DFT results

DFT (PBEsol) run on Hf4AuCu in C2/m, -1% biaxial strain in the (001) plane finished: calculated band gap = 0.00 eV
DFT-LDA run on ordered InSe0.5S0.5 in Pm, (001) in-plane biaxial strain of -2.4% finished: calculated band gap = 0.71 eV
DFT-LDA run on BiSbPI in P3m1 finished: calculated band gap = 0.00 eV
LAK run on ordered Ba0.5Sr0.5HfO3 in Cmmm finished: calculated band gap = 4.39 eV
HSEsol run on TiSn2S2Se4 in P3m1, under uniaxial strain of -2% in the [11-20] direction (remark: doubtful: the step to a band edge, which was taken from another method's bands, may not hold here) finished: calculated band gap = 0.28 eV
SCAN run on intermetallic Co3Ag3Sn2 in Pmm2 finished: calculated band gap = 0.00 eV
DFT-LDA run on strontium magnesium tungsten oxide (Sr2MgWO6) in I4/m, (001) in-plane biaxial strain of -3.6% finished: calculated band gap = 3.04 eV [measured: unstrained Sr2MgWO6 (I4/m): optical gap = 3.6 eV (at room temperature, from the onset of optical absorption)]
DFT (PBEsol) run on calcium niobium oxide (CaNb2O6) in R3 finished: calculated band gap = 3.10 eV